First-principles data

compound & symmetry & system & method & remark & V/N [Å³/atom] & measured \\
\hline
SbTeSe3 & P21/m, monoclinic & 3 GPa & DFT (PBEsol) & doubtful: the cell's symmetry or starting geometry may have kept it from a lower structure & 25.9 & - \\
ZnCuAl4O8 & F-43m, cubic & - & DFT (PBEsol) & - & 9.5 & - \\
BaAu2P2 & I4/mmm, tetragonal & - & DFT (PBEsol) & - & 20.4 & - \\
C2H4N4 & Cc, monoclinic & - & r²SCAN+D3(BJ) & - & 9.3 & volume = 10.35 Å³/atom (296 K, diffraction) \\
ZrTaHf6 & Amm2 & - & optB86b-vdW & - & 21.5 & - \\
In8As3Sb5 & C222, orthorhombic & -1.6% axial strain in the [100] direction & DFT (PBEsol) & - & 24.9 & - \\
RePd5 & Cmmm, orthorhombic & - & DFT (PBEsol) & - & 14.4 & - \\
CsRbPtH4 & I-4m2, tetragonal & - & DFT (PBEsol) & - & 21.9 & - \\
Bi-IV & - & - & DFT (PBEsol) & - & 30.9 & Bi (R-3m): volume = 34.99 Å³/atom (4 K, diffraction) \\
Cs2CrClBr5 & I4mm, tetragonal & collinear AFM, moments changing sign from one (110) plane to the next & DFT (PBEsol) & - & 31.6 & - \\
CaSnCl4 & C2/m, monoclinic & biaxial ε∥ = +1.2%, (100) plane & rev-vdW-DF2 & - & 28.8 & - \\
CaSn2Bi2 & R-3m & - & r2SCAN meta-GGA & - & 32.6 & - \\
SnZrGe2O8 & P-42m, tetragonal & - & r2SCAN meta-GGA & - & 10.7 & - \\
Ta5V3 & P4/mmm & - & r2SCAN meta-GGA & - & 16.4 & - \\
cubic perovskite BaNbO3 & Pm-3m & - & DFT (PBEsol) & - & 13.5 & volume = 13.18 Å³/atom (diffraction) \\
IrGa & Pnma & - & r2SCAN meta-GGA & - & 14.8 & IrGa (Pm-3m): volume = 13.55 Å³/atom (diffraction) \\